Q: What does r2SCAN give for Ti4GaC3 MAX phase?
A: The cell length a is 3.083 Å, the cell length c is 23.19 Å, the crystallographic density D_x is 5.169 g/cm³, the mean nearest-neighbour distance is 2.194 Å, the d_min(Ga–first shell) is 2.822 Å and the maximum first-shell Ga–neighbour separation r_max is 3.083 Å.
As measured, it has a = 3.069, c = 23.44 Å (single crystal, single-crystal X-ray diffraction).

Q: What does r2SCAN give for monoclinic In2GaPAs2 in Pm, no. 6?
A: The cell length a is 7.214 Å, the b is 4.166 Å, the cell length c is 10.24 Å, the crystallographic density D_x is 5.182 g/cm³, the mean nearest-neighbour distance is 2.503 Å and the conventional unit cell angle β is 90.02 deg.